Calculated properties

| Crystal | Space group | Functional | Atomic volume [Å3/atom] | observed |
|---|---|---|---|---|
| osmium hexafluoride | Pnma, No. 62 | r2SCAN+rVV10 | 13.2 | volume = 14.16 Å³/atom (diffraction) |